Simulation summary

Compound & Symmetry & expt. & Functional & Remark & Result \\
\hline
ordered Mg$_{0.25}$Cd$_{0.25}$Zn$_{0.5}$Te & I$\bar{4}$ & - & DFT-PBEsol & - & orientationally averaged effective hole mass (harmonic average) 0.225 mₑ; polycrystalline shear modulus in the Voigt-Reuss-Hill approximation 17.30 GPa; Young's modulus (Voigt–Reuss–Hill average) 45.89 GPa; highest Gamma-point phonon wavenumber of the calculated cell 247.1 cm^-1; MgZnTe$_{2}$–CdZnTe$_{2}$ mixing energy (I$\bar{4}$2d endmembers as reference) 0.405 meV/atom; VRH Poisson's ratio 0.326 \\
Cd$_{2}$CaCs$_{2}$Te$_{4}$ & C2/m & - & SOGGA11 & - & orientationally averaged effective hole mass (harmonic average) 1.225 mₑ \\
Ga$_{2}$CaSe$_{4}$ & P$\bar{4}$2m & - & TM & doubtful & orientationally averaged effective hole mass (harmonic average) 1.146 mₑ \\
In2GaBAs4 & Pmm2 & - & r²SCAN+D4 & doubtful: the gap is so narrow that the bands may be inverted & orientationally averaged effective hole mass (harmonic average) 0.051 mₑ \\
BiPTe2I2 & Pm & - & N12 & - & orientationally averaged effective hole mass (harmonic average) 1.127 mₑ \\
SnHf$_{2}$SSe$_{5}$ & P3m1 & - & GLLB-SC & - & orientationally averaged effective hole mass (harmonic average) 0.333 mₑ \\
ZnAg$_{2}$SiO$_{4}$ & I$\bar{4}$ & - & MGGAC & - & orientationally averaged effective hole mass (harmonic average) 2.472 mₑ \\
ordered FrNaTe$_{0.75}$Se$_{0.25}$ & I4mm & - & r²SCAN+D4 & - & orientationally averaged effective hole mass (harmonic average) 0.966 mₑ \\
Ca2CrSbO6 & C2/m & Ca2CrSbO6 (P21/c): ordered moment 2.564 μB (for Cr, 2 K, neutron powder diffraction) & DFT-PBEsol & - & orientationally averaged effective hole mass (harmonic average) 2.264 mₑ; polycrystalline shear modulus in the Voigt-Reuss-Hill approximation 79.37 GPa; Young's modulus (Voigt–Reuss–Hill average) 206.2 GPa; maximum local spin moment 2.456 μ_B; VRH Poisson's ratio 0.299; polycrystalline P-wave velocity 7.382 km s⁻¹ \\
ScHAt$_{2}$ & P6$_{3}$/mmc & - & r²SCAN+D3(BJ) & - & orientationally averaged effective hole mass (harmonic average) 0.863 mₑ \\
WSc$_{2}$Y$_{4}$O$_{12}$ & P1 & - & DFT-r2SCAN & doubtful & orientationally averaged effective hole mass (harmonic average) 3.157 mₑ \\
Al2BP2As & I-4m2 & - & DFT (LDA) & - & orientationally averaged effective hole mass (harmonic average) 0.293 mₑ \\